{"formula": "intermetallic Er₂PdAg", "sg": "P4/mmm", "xc": "MS1", "net moment [μB/atom]": 1.42}
{"formula": "zinc tungsten nitride Zn₃WN₄", "sg": "I4̄2m", "xc": "DFT-HSE06", "energy of formation [eV/atom]": -0.28}
{"formula": "strontium gallate", "sg": "Pnma", "xc": "r²SCAN+D3(BJ)-ATM", "hole mass (harmonic mean over directions) [m_e]": 1.418}
{"formula": "intermetallic Mg₄ZnGa", "sg": "I422", "xc": "AM05", "energy of formation [eV/atom]": -0.08}
{"formula": "ordered PtSi₀.₂₅Ge₀.₇₅", "sg": "Cm", "xc": "PET-OMAD-S (machine-learned potential)", "energy of formation [eV/atom]": -0.37}
{"formula": "In4GaN5", "sg": "C2/m", "case": "on the lattice of Sc4GaN5", "xc": "DFT-PBEsol", "calculated smallest direct gap [eV]": 0.991, "measured": "Ga0.2In0.8N (alloy, P63mc): band gap = 0.98 eV (film, 10 K, photoluminescence)"}
{"formula": "Br1 Cs5 F4", "sg": "C2/m", "xc": "DFT-r2SCAN", "mean electron mass [m_e]": 0.45}
{"formula": "LaTi2TaO8", "sg": "I-4m2", "xc": "DFT-PBEsol", "shear modulus (Hill average) [GPa]": 54.90, "Young's modulus (Hill average) [GPa]": 149.7, "elastic constant C11 [GPa]": 321.5, "elastic constant C12 [GPa]": 78.22, "elastic constant C13 [GPa]": 120.0}